Computed values

When rutile SnO2 (uniaxial strain ε = +2.4% along [100]) is calculated with PET-OMat-S+D3(BJ) (machine-learned potential), the volume is 12.5 Å³ per atom. Measurements on unstrained SnO2 (P42/mnm) find a volume of 11.92 Å³/atom (diffraction). We ran HSE06 on tetragonal CsPbBr3 in I4/mcm and found that its volume is 41.3 Å³ per atom. In experiments on CsPbBr3 (Pnma), the volume is 39.83 Å³/atom (diffraction). When tetragonal PbGeTe4 in I422 (biaxially strained by -0.5% in the (001) plane) is calculated with PBEsol, the volume is 29.5 Å³ per atom. We ran r2SCAN on RuWCN in I41md and found that its volume is 10.7 Å³ per atom. We ran TM on monoclinic FrAgCu2Se2 in C2/m (biaxially strained by -2% in the (010) plane) and found that its volume is 29.4 Å³ per atom. We ran r2SCAN on orthorhombic Zr3Ru3Ir3Al2In in Imm2 and found that its volume is 16.0 Å³ per atom. We ran HSE06 on monoclinic BiSbV2O8 in P2 and found that its volume is 17.3 Å³ per atom. We ran PBEsol on rhombohedral SnGe4Se4Te in R3m and found that its volume is 23.6 Å³ per atom. When cubic KNaLiAlH6 in F-43m is calculated with PBEsol, the volume is 10.6 Å³ per atom. When Hf2W3 in R-3m is calculated with HSE06, the volume is 17.7 Å³ per atom. We ran r2SCAN on CuInSnTe3Se in P1 and found that its volume is 31.7 Å³ per atom. We ran HSE06 on Co4CuAgAl4 in Pm (remark: doubtful: the cell isn't fully relaxed) and found that its volume is 13.6 Å³ per atom. When CaFe2O4-type SrSc2O4 is calculated with r2SCAN+D3(BJ)-ATM, the volume is 12.4 Å³ per atom. When orthorhombic MgZn2S3 in Immm is calculated with MACE-MPA-0 (machine-learned potential), the volume is 16.9 Å³ per atom. When trigonal Ca2SnTe3 in P-3m1 is calculated with LDA, the volume is 30.4 Å³ per atom. When tetragonal YSc2Pd3 in P4/mmm is calculated with r2SCAN, the volume is 19.0 Å³ per atom. When rhombohedral ordered Cd0.5Zn0.5Se in R3m (biaxially strained by +1% in the (0001) plane) is calculated with SevenNet-l3i5 (machine-learned potential), the volume is 27.1 Å³ per atom. When tetragonal Ti4Zn in I4/mmm (biaxially strained by -2.4% in the (100) plane) is calculated with HSEsol, the volume is 15.7 Å³ per atom. When trigonal Hf2N in P-3m1 is calculated with TM, the volume is 15.3 Å³ per atom. We ran HSE06+D3 on trigonal Al3GaS4F4 in P3m1 and found that its volume is 19.6 Å³ per atom. When monoclinic Ba3CoO6 in C2/m is calculated with r2SCAN+rVV10, the volume is 15.5 Å³ per atom. When full-Heusler TaFe2Al (biaxially strained by +1.6% in the (110) plane) is calculated with MS2, the volume is 12.9 Å³ per atom. When TaTiZnGa in I-4m2 is calculated with HSE06, the volume is 15.7 Å³ per atom. We ran r2SCAN+rVV10 on alpha-MoTe2 (under an applied pressure of 2 GPa) and found that its volume is 24.6 Å³ per atom. When MoTe2 (P63/mmc) at ambient pressure is measured, the volume is 24.96 Å³/atom (diffraction). When orthorhombic PbHgS2 in Amm2 is calculated with r2SCAN+rVV10+SOC, the volume is 24.1 Å³ per atom. We ran TPSS on hexagonal In2O3 in P6_3/mmc (under an applied pressure of 2 GPa) and found that its volume is 13.6 Å³ per atom. In experiments on In2O3 (R-3c) at ambient pressure, the volume is 12.61 Å³/atom (diffraction). When trigonal AgAuIn2 in P-3m1 is calculated with rSCAN, the volume is 22.7 Å³ per atom. When trigonal MgRu2ZnGa2 in P-3m1 is calculated with PET-MAD-S 1.6 (machine-learned potential), the volume is 14.2 Å³ per atom. When cubic Tl2NaRhF6 in Fm-3m is calculated with r2SCAN+rVV10, the volume is 14.9 Å³ per atom. When it is measured, the volume is 15.49 Å³/atom (diffraction). When BeZnTe2 in Pmn21 is calculated with PBEsol, the volume is 24.9 Å³ per atom. We ran PBEsol on trigonal KGeO6I in P312 and found that its volume is 14.8 Å³ per atom. When RbAuSe2O8 in P-1 is calculated with LDA, the volume is 14.9 Å³ per atom. In experiments on RbAuSe2O8 (C2/m), the volume is 15.55 Å³/atom (diffraction).